HfSn₄S₁₀ in C2/m, atomically thin sheet, 2 layers / optB88-vdW (remark: doubtful: the k-mesh, or the interpolation on it, may be too coarse) / ionization potential (IP): 6.79 eV
platinum (Pt) / PET-MAD-S 1.6 (machine-learned potential) / atomic volume: 15.4 A^3/atom [measured: volume 15.08 Å³/atom (diffraction)]
Bi₂Sb₄Te₉, neutral v_Te defect (site 8 of 9) in a sheet, 30-atom cell / DFT (r2SCAN) (remark: doubtful) / ionization potential (IP): 5.07 eV
Ti₄ZnSiC₂ in P-6m2 / optB86b-vdW / D(E) averaged from about 0.4 eV below to about 0.4 eV above E_F: 0.523 states/eV per atom
CdHgSSe in R3m, neutral S_Se defect, 28-atom cell, from the pure elements / DFT (PBEsol) / formation enthalpy: -0.08 eV
BiSbTe4 in C2/m, (010) surface, 6.9 Å film / DFT (PBEsol) / avg. NN distance r_NN: 2.922 Å / vertical distance between the film's topmost and bottommost nuclei: 5.506 Å / minimum interatomic distance: 2.766 Å
1T-titanium disulfide in P-3m1, Al_Ti defect, 1 in 9 / optB88-vdW / D(E) averaged from about 0.4 eV below to about 0.4 eV above E_F: 0.184 states/eV per atom
Li₄NCl in R-3m, (11-20) surface, 3.6 Å film / PET-MAD-S 1.6 (machine-learned potential) / E_surf: 0.44 J/m2
Zr8CN7 in P-1, S substituting for N (site 2 of 4), 1 in 14 / DFT (PBEsol) / D(E) averaged from about 0.4 eV below to about 0.4 eV above E_F: 0.309 states/eV per atom
TaZrTeS₃ in Pm / r²SCAN+rVV10 / computed band gap: 0.00 eV
InGaAl₄Sb₆ in P3m1, neutral In_Sb defect (site 1 of 6), 36-atom cell, from the pure elements / DFT (r2SCAN) (remark: doubtful: it includes the strain energy of another functional's geometry) / formation enthalpy: 2.20 eV
Ga₄P₃N in P-43m, neutral Cuᵢ defect, 32-atom cell, from the pure elements / revPBE (remark: doubtful: it includes the strain energy of another functional's geometry) / formation enthalpy: 1.51 eV
PtNiGeSi in Pmc2₁, (010) surface, 11.8 Å film / MACE-MPA-0 (machine-learned potential) / E_surf: 1.52 J/m2
tungsten phosphide (WP), (11-20) slab, about 10 Å thick, with N for the outermost P / DFT (PBEsol) / D(E) averaged from about 0.2 eV below to about 0.2 eV above E_F: 0.780 states/eV per atom
IrPtSi₂ in P2₁/m / DFT (PBEsol) / D(E) averaged from about 0.2 eV below to about 0.2 eV above E_F: 0.130 states/eV per atom
TiNbCN in I-4m2 / DFT (PBEsol) / crystallographic density D_x: 6.762 g/cc / avg. NN distance r_NN: 2.137 Å / a: 4.340 Å / lattice constant c: 8.698 Å / mean bond length at the N site for 6-fold coordination: 2.188 Å / mean bond length at the C site for 6-fold coordination: 2.156 Å
Mo₂S₂SeTe in P3m1, neutral v_Te defect, 24-atom cell, from the pure elements / MS2 (remark: doubtful: it includes the strain energy of another functional's geometry) / formation enthalpy: 1.88 eV
2H-silicon carbide in P6₃mc, In_Si defect, 1 in 18 / DFT (PBEsol) (remark: doubtful) / total magnetization of the cell: 0.170 Bohr magnetons / largest local spin magnetic moment μ_spin: 0.016 Bohr magnetons
PdSi in P213 / DFT (PBE) / E_form: -0.37 eV per atom [measured: PdSi (Pnma): formation enthalpy -57.8 kJ/mol]
Ba₂ZrTiO₆ in Fm-3m, neutral v_Zr defect, 40-atom cell, from the pure elements / DFT (PBEsol) / formation enthalpy: 15.50 eV
Bi₄Se₃S₃ in P2/m / SevenNet-l3i5+D3(BJ) (machine-learned potential) / B_0: 30 GPa
RuCuAl4 in R-3m, (11-20) surface, 8.2 Å film / DFT (PBE) (remark: doubtful: it includes the strain energy of another functional's geometry) / E_surf: 1.36 J/m2
Sb₄STe₅ in P1, neutral v_Sb defect (site 2 of 4), 30-atom cell / r²SCAN+D4 / computed widest DOS gap near the Fermi level E_F: 0.272 eV / computed HOMO-LUMO gap: 0.000 eV
TiVO₄ in Cmmm, (100) surface, 13.0 Å film / DFT (PBE) / E_vac − E_F: 5.68 eV